DFT (PBE) gives zinc-blende indium(III) phosphide (F-43m, no. 216) a computed band gap of 0.4 eV. In experiments on it, the band gap is 1.35 eV (300 K). PBEsol+D3(BJ) predicts that a 2D sheet of In<sub>2</sub>SeS (P3m1, no. 156) (2 layers) has a computed band gap of 1.1 eV. DFT (PBEsol) gives the (110) surface of chalcopyrite MgSiAs2 (I-42d) (6.3 Å film) a computed band gap of 0.4 eV. Measurements on bulk MgSiAs2 (I-42d) find an optical gap of 1.83 eV (at an unstated temperature). PBE0@PBE gives Ge<sub>2</sub>Si<sub>3</sub> (C2/m, no. 12) a computed band gap of 1.6 eV.